Compound	Symmetry	System	Functional	Remark	Calculated smallest direct gap [eV]	experimental value
LaAgOS	No. 67	lattice parameters set to LaAuOS values	DFT-r2SCAN	-	2.206	-
BaO	No. 216	-	DFT-HSE06	-	4.873	BaO (NaCl type, Fm-3m): smallest direct gap = 3.98 eV (single crystal, 2 K, direct gap at X point)
Ag3PO4	P-3m1	-	DFT (LDA)	doubtful: the gap is so narrow that the bands may be crossed or inverted	0.749	-
Mg2CdHgS2Se2	No. 25	+1.5% biaxial strain parallel to (010)	DFT-HSE06	-	2.044	-
YWN3	Pm	+2.4% biaxial strain in the (001) plane, other dimensions held	DFT-r2SCAN	-	1.446	-
ordered Cd0.5Hg0.5S	No. 5	+1.2% biaxial strain parallel to (010)	DFT-HSE06	-	1.680	-
beta-TeO3	-	pressurized to 6 GPa	DFT-r2SCAN	doubtful: two programs disagree under PBEsol	2.264	-
Lu2In2GaN5	No. 166	-	PBE0	-	3.075	-
Bi2OS2	No. 129	-	GAM	-	1.145	band gap = 0.99 eV (tetragonal layered, CeOBiS2 type, powder, diffuse reflectance)
ordered ZnS0.75Te0.25	No. 156	-	B3PW91	-	1.564	-
BaCaAg2Te2F2	No. 99	-	SCAN	-	1.678	-
RbRhSe2	No. 160	lattice parameters set to RbRhS2 values	DFT-r2SCAN	-	1.323	-
NaLiSrBr4	No. 8	pressurized to 4 GPa	DFT-HSE06	-	5.634	-
beta-GaSe	No. 194	P63/mmc starting geometry	HSE06+D3(BJ)	-	1.889	smallest direct gap = 1.97 eV (powder, diffuse reflectance)
B4P3Sb	No. 38	+1.5% uniaxial strain parallel to [001]	HSEsol	-	1.236	-
ordered InAs0.2Sb0.8	No. 119	-	r2SCAN0	-	0.694	-
Cs2Na2HgAs2	No. 166	-	DD-PBE0	-	1.638	-
SnCl3Br	No. 31	-	r2SCAN+SOC	-	3.409	-
BaZnOS	No. 186	-	DFT-HSE06	-	3.597	-
KAlSeTe	No. 24	[010] axis strained by +3.6%, remaining dimensions unchanged	DD-r2SCANH	-	3.987	-
cubic pyrochlore Ca2Ta2O7	-	pressurized to 5 GPa	r2SCANh	-	3.581	-
MgZn3Se2Te2	No. 156	-1.2% biaxial strain parallel to (0001)	PBEsol0	-	2.204	-
AlB4N3P2	R3m	-1% biaxial strain in the (0001) plane	DFT-r2SCAN	-	1.497	-
HgGa4P4S	R3m	-	DFT-HSE06	-	2.116	-